Simulation summary

compound & space group & method & result & lab value \\
\hline
Ni2In-type MnCoSi & P6_3/mmc & r²SCAN & V/N 11.6 Å³ per atom & MnCoSi (Pnma): volume 12.34 Å³/atom (diffraction) \\
YRh2 & Fd-3m & r²SCAN & absorptive part of the interband relative permittivity at 0.5 eV 81; absorptive part of the interband relative permittivity at 0.75 eV 70; absorptive part of the interband relative permittivity at 1 eV 57; absorptive part of the interband relative permittivity at 1.25 eV 49; absorptive part of the interband relative permittivity at 1.5 eV 50; absorptive part of the interband relative permittivity at 2 eV 24 & - \\
ScNi2Sb2 & P4/nmm & r²SCAN & absorptive part of the interband relative permittivity at 3 eV 11; absorptive part of the interband relative permittivity at 5 eV 8.4 & - \\
RhS2O6F2 & P-1 & r2SCAN+rVV10 & theoretical lowest direct bandgap 1.64 eV & - \\
Ba3Mg & Cmcm & r²SCAN & ρλ product along the least favorable axis 57.7 ×10⁻¹⁶ Ω m²; spin polarization P of the electric current -15 % & - \\
Ba4TiAs4 & P4_2/nmc & r2SCAN+rVV10 shifted to the HSE06 gap & real part of the refractive index at 589 nm with the electric field perpendicular to c 3.64; real part of the refractive index for E ∥ c at 589 nm 4.12 & - \\
Ba4Sr4Mg & I4/m & r²SCAN & elastic tensor component C16 -0.4 GPa & - \\
Na5P3O10 & C2/c & r²SCAN & minimum phosphorus–oxygen bond distance d_min 1.50 Å; minimum sodium–oxygen bond distance d_min 2.28 Å & - \\
NaAgF3 & P21/c & r2SCAN shifted to the HSE06 gap & refractive index (589 nm, nearly ⊥ ab plane) 1.68; refractive index at 589 nm in a direction 7° from the a axis 2.29; RI at 589 nm (along b) 2.32 & - \\
Cs2KCrH6 & Fm-3m & r²SCAN & Néel temperature 0.91 K; magnetic ordering temperature in the mean-field approximation 1.5 K; TCW -4.5 K; bandwidth of the spin-wave dispersion 0.52 meV & - \\
CoAuAl2 & P4/mmm & r²SCAN & density of states at the Fermi level 0.17 per eV per atom & - \\
Ti3Pd2Si3 & Cmcm & r²SCAN & σ_abs/V for a small spherical nanoparticle in water at λ = 400–700 nm 15 μm²/μm³; σ_abs/V for a small spherical nanoparticle in water at λ = 700–1350 nm 4.9 μm²/μm³ & - \\